DFT results

[HSE06 hybrid DFT] LaRuGe2 [R-3m], on the lattice of LaNiGe2: theoretical bandgap = 0.00 eV
[HSE06 hybrid DFT] K2AsBr5 [C2], on the lattice of K2SbBr5: theoretical bandgap = 3.02 eV
[Hartree-Fock] CuPt-ordered In0.5Al0.5P, at 1 GPa: theoretical bandgap = 7.41 eV [expt.: In0.5Al0.5P (alloy, F-43m): smallest direct gap = 2.69 eV (film, 5 K)]
[SCAN] CoTeI [Pmmn, orthorhombic], +2.4% uniaxial strain along [100]: theoretical bandgap = 0.00 eV